Calculated properties

Crystal	Symmetry	System	Method	V/N [A^3/atom]	experiment
CsCl-type HfCo	-	-	r2SCAN	16	volume = 15.84 Å³/atom (diffraction)
orthorhombic ordered Sn0.75Ge0.25O2	Cmmm	-	PBE	12	-
tetragonal Co6FeNi7	P4/mmm	-	PET-OMat-S (machine-learned potential)	11	-
Cd2SSe	P3m1	-	Stillinger-Weber (force field)	26	-
HfTaSiGe	Pm	-	PBEsol	16	-
monoclinic FeTaO2Se2	P2/m	+0.75% uniaxial strain along [001]	PET-OMat-S (machine-learned potential)	17	-
NaYZr2O6	Amm2	-	MACE-MPA-0 (machine-learned potential)	15	-
Ruddlesden-Popper Sr2ZrO4	I4/mmm	at 4 GPa	MACE-MPA-0 (machine-learned potential)	15	-
alpha-Ga2O3	R-3c	at 3 GPa	PBEsol	10	Ga2O3 (C2/m) at ambient pressure: volume = 10.44 Å³/atom (273 K, diffraction)
TiCrAlC	P-6m2	P3m1 order with 0% unlike pairs	MACE-MPA-0 (machine-learned potential)	12	-
L12 Fe3Ni	-	-	WC	11	-
zinc-blende GaN	F-43m	-	PBEsol	11	GaN (P63mc): volume = 11.52 Å³/atom (diffraction)
hexagonal molybdenum phosphide	-	-	PBE	15	volume = 14.35 Å³/atom (diffraction)
orthorhombic Sr3Al2Sn2	Immm	+4.5% biaxial strain in the (001) plane	PBEsol	33	unstrained Sr3Al2Sn2 (Immm): volume = 31.21 Å³/atom (diffraction)
α-Bi2SeO5	Aem2	-1.5% biaxial strain in the (100) plane	PET-OMat-S+D3(BJ) (machine-learned potential)	16	unstrained Bi2SeO5 (Aem2): volume = 15.91 Å³/atom (293 K, diffraction)
orthorhombic TiVO4	Cmmm	-3% uniaxial strain along [010]	PBE	10	-
SnZnGe2N4	Cm	-	PET-MAD-S 1.6 (machine-learned potential)	13	-
trigonal InBNSb	P3m1	+2.4% biaxial strain in the (0001) plane	vdW-DF-C09	18	-
beta-Ag2Te	P21/c	-1.5% biaxial strain in the (001) plane	r2SCAN	23	unstrained Ag2Te (P21/c): volume = 22.58 Å³/atom (295 K, diffraction)
Zn2STe	P3m1	-	Stillinger-Weber (force field)	24	-
Ga2AlN3	Cmc21	-2.4% biaxial strain in the (001) plane	PBEsol	11	-
tetragonal ordered TiGe0.5Si0.5	P4/mmm	at 8 GPa	SevenNet-l3i5 (machine-learned potential)	14	-
cubic Zn4Se3O	P-43m	-	PBE+D4	20	-
tetragonal ordered Cs0.5Rb0.5	P4/mmm	-	PBE	103	-